## Lu2O(CO3)2 (P42/m)
r2SCAN meta-GGA results
magnetic moment per atom: 0.0 μB/atom

## RbUCl6 (R-3)
r²SCAN+rVV10 results
mass per unit volume: 3.82 g/cm3
E_hull (compound itself excluded from the hull): -74 meV per atom
cohesive energy Ec: 3.99 eV atom⁻¹

## beta-As2Te3 (R-3m)
HSE06 hybrid DFT results
theoretical bandgap energy: 0.4 eV
observed: As2Te3 (amorphous): optical gap = 0.83 eV (298 K, from (αħω)^1/2 extrapolation)

## BaPd2P2 (P4/mmm)
GGA-PBEsol results
phonon-limited electrical resistivity at 300 K in the lowest-resistivity direction: 17.35 μΩ cm
electrical resistivity anisotropy ratio (max/min): 3.09
phonon-limited electrical resistivity at 77 K from the Ziman formula: 3.69 μΩ cm
phonon-limited (1/ρ)(dρ/dT) at T = 300 K: 0.37 % per K
Drude relaxation time at 300 K: 12.2 fs
Drude plasma frequency ωp from PBEsol: 4.23 eV

## h-boron nitride
the Bethe-Salpeter equation (on r²SCAN's bands) results
total oscillator strength per unit volume of the lowest-energy bright exciton: 25.63 per nm³
singlet–triplet energy gap ΔEST: 117.7 meV
BSE-calculated electron–hole binding energy of the lowest-lying spin-singlet exciton: 0.956 eV
energy of the first bright exciton relative to the lowest singlet exciton: 83 meV
observed: exciton binding energy = 150 meV (hexagonal, approximate)

## Sc2N (P-3m1)
r2SCAN meta-GGA results
maximum local magnetic moment: 0.19 Bohr magnetons
magnetic polarization J: 0.00 T
magnitude of the spin polarisation of the Fermi-level density of states: 0.0 %
energy by which FM order is favored over the best competing order: -32 meV per magnetic atom

## D023-ZrGa3
anisotropic Eliashberg theory in r²SCAN results
anisotropic Eliashberg Tc (r2SCAN): 0.0 K

## YIn2 (Cmmm)
r2SCAN meta-GGA results
phonon-limited resistivity at 300 K along the most conductive direction (r2SCAN): 18.69 μΩ cm
ρ_max/ρ_min over crystal directions in r2SCAN: 1.6
ρph(77 K) from Ziman's formula with r2SCAN: 4.92 μΩ cm
r2SCAN relative temperature coefficient of the electron-phonon resistivity, d(ln ρ)/dT, at 300 K: 0.35 % per K
Drude relaxation time at 300 K: 10.2 fs
Drude plasma frequency calculated with r2SCAN: 4.43 eV

## LiTlHgO3 (C2/m)
r2SCAN meta-GGA results
theoretical bandgap energy: 0.3 eV

## Pr2O3 (P-4m2)
r2SCAN meta-GGA results
remark: without LO-TO splitting
highest phonon wavenumber at q = 0 (without LO–TO splitting): 539 cm-1
observed: Pr2O3 (P-3m1): highest zone-centre phonon = 413 cm⁻¹ (single crystal, Raman spectroscopy)

## LiScHf2N4 (I-4m2)
PBEsol, Reuss's bound at 300 K results
PBEsol-calculated K_Reuss at 300 K: 203 GPa

## ScH (scandium monohydride) (P42/mmc)
r2SCAN meta-GGA results
ΔHf: -0.5 eV atom⁻¹

## RbPb2Cl5 (I4/mcm)
r²SCAN+rVV10 results
magnetic moment per atom: 0.0 μB/atom

## K2PtTe2 (Immm)
DD-r²SCANH with spin-orbit coupling results
difference between the lowest direct and fundamental band gaps (E_dir − Eg) in DD-r2SCANH: 0.59 eV

## Cs2GeO3 (cesium metagermanate) (C2/m)
r²SCAN+rVV10 results
volume: 24 A^3/atom
observed: Cs2GeO3 (P21/c): volume = 22.51 Å³/atom (diffraction)

## Nd4ON3 (Pm-3m)
a learned potential, quasi-harmonic to first order, on a structure that the potential relaxed and DFT didn't results
αc (300 K, MLIP): 8.3 ppm/°C

## Ca3Tl5Sb (P63/mcm)
r2SCAN meta-GGA results
volume: 30 A^3/atom

## Li7Mn2O2F7 (I4/mmm)
r²SCAN+U results
ΔHf: -2.9 eV atom⁻¹

## Li3H2 (P-3m1)
r²SCAN+rVV10 results
magnetic moment per atom: 0.0 μB/atom

## TiGeTe4 (Cmc21)
Boltzmann equation in r²SCAN+D4 results
average κL at 300 K (BTE, r2SCAN): 2.99 W/m-K
smallest eigenvalue of the κL tensor at 300 K (r2SCAN-BTE): 0.76 W/m-K
off-diagonal share of the lattice thermal conductivity at 300 K from r2SCAN Boltzmann transport: 2 %

## Li3Be2I7 (C2/m)
r²SCAN+rVV10 results
volume: 31 A^3/atom

## LiMg2InS4 (P2/m)
r2SCAN meta-GGA results
magnetic moment per atom: 0.0 μB/atom

## K3TlF4 (Pm-3m)
a calculation of effective masses (r²SCAN on HSE06's structure, without spin-orbit coupling) results
conduction-band density of states effective mass: 2.04 mₑ
interband spacing to the next-higher band at the electron band edge: 1.57 eV
VB1–VB2 splitting at the VBM: 2.71 eV
minimum interband spacing to the next-higher band over near-edge electron states: 1.09 eV
minimum VB1–VB2 splitting over states near the VBM: 2.61 eV

## CdF2·2H2O (C2/m)
the Bethe-Salpeter equation (on r²SCAN's bands) results
total oscillator strength per unit volume of the lowest-energy bright exciton: 0.67 per nm³
singlet–triplet energy gap ΔEST: 199.4 meV
oscillator strength of the first bright exciton along its strongest polarization direction: 2.0 per nm³
BSE-calculated electron–hole binding energy of the lowest-lying spin-singlet exciton: 1.170 eV
energy of the first bright exciton relative to the lowest singlet exciton: 0.000 meV
E(first non-dark singlet) − E(S1): 0.000 meV

## PtZnGe (F-43m)
GGA-PBE results
mass per unit volume: 10.26 g/cm3
E_hull (compound itself excluded from the hull): 30 meV per atom
cohesive energy Ec: 3.83 eV atom⁻¹
density of states at the Fermi energy: 0.52 per eV per atom

## NaHSO4·H2O (Cc)
r2SCAN meta-GGA results
maximum thickness-mode coupling k_t² for longitudinal bulk acoustic waves: 5.2 %
piezoelectric charge coefficient d33 along the direction of its maximum: 9.7 pC/N
highest longitudinal piezoelectric stress constant: 0.37 C/m2
largest thin-film transverse piezoelectric coefficient e31,f: 0.18 C/m2
piezoelectric voltage coefficient g33 along the direction of its maximum: 173.4 mV m/N
maximum energy harvesting figure of merit e31,f²/ε: 0.9 GPa

## RbLiPb2Te3 (R3m), gap: HSE06, wavelength: 589, thickness: 500
r²SCAN+rVV10 results
theoretical Kane energy EP of the lowest direct interband transition: 2.00 eV

## KMnP (P4/nmm)
r²SCAN+rVV10 results
maximum local magnetic moment: 3.89 Bohr magnetons
magnetic polarization J: 0.00 T
energy by which FM order is favored over the best competing order: -472 meV per magnetic atom
observed: ordered moment = 3.96 μB (powder, for Mn, 12 K, neutron diffraction)

## half-Heusler MgCuBi (F-43m)
r²SCAN+rVV10 results
width of the transparency window above the lowest plasmon: 0.00 eV
width of the hyperbolic energy window: 0.00 eV
chroma: 12
lightness L*: 75
a*: 0.00
color coordinate b*: -12

## B2 ScRh (Pm-3m)
r2SCAN meta-GGA results
mass per unit volume: 7.40 g/cm3
density of states at the Fermi energy: 0.27 per eV per atom

## KLi2PS4 (I-42m)
r2SCAN meta-GGA results
r2SCAN electronic dielectric constant: 3.84

## BiCuHgS3 (Pc)
r²SCAN with spin-orbit coupling results
r²SCAN conduction-band-edge Rashba constant: 1.28 eV Å
valence-band-edge Rashba constant calculated with r²SCAN: 0.19 eV Å
valley splitting energy at the top of the valence band with the r2SCAN meta-GGA: 0.000 meV